First-principles data

- CaMnAs2 in Fmm2: DFT-r2SCAN average volume per atom 21.2 Å³/atom
- Sr2Pd4Zn3Sn in P-4m2: DFT-r2SCAN average volume per atom 20.5 Å³/atom
- Ni5MnSe8 in F-43m: DFT-r2SCAN average volume per atom 18.5 Å³/atom
- trigonal C2S2ScTi3 in P3m1, no. 156: DFT-r2SCAN average volume per atom 13.1 Å³/atom
- monoclinic F13Hf2Li5 in C2/m, no. 12: DFT-r2SCAN average volume per atom 11.3 Å³/atom
- orthorhombic CoHf6N4 in Cmcm, no. 63: DFT-r2SCAN average volume per atom 13.3 Å³/atom
- orthorhombic Al10O19Si2 in Cmc21, no. 36: DFT-r2SCAN average volume per atom 10.8 Å³/atom
- C16H12Cl2CoN8 in P-1: r2SCAN+rVV10 average volume per atom 11.0 Å³/atom [lab value: volume 11.70 Å³/atom (295 K, diffraction)]
- triclinic CuIn2O8Pu in P-1, no. 2: r2SCAN+U average volume per atom 12.7 Å³/atom
- hexagonal B4TaY in P6/mmm, no. 191: DFT-r2SCAN average volume per atom 10.3 Å³/atom
- monoclinic BS3Tl in Cc, no. 9: DFT-r2SCAN average volume per atom 22.1 Å³/atom [lab value: BS3Tl (P21/c): volume 21.44 Å³/atom (diffraction)]
- orthorhombic ZnSnO3 (zinc tin trioxide) in Pnma, no. 62: DFT-r2SCAN average volume per atom 11.0 Å³/atom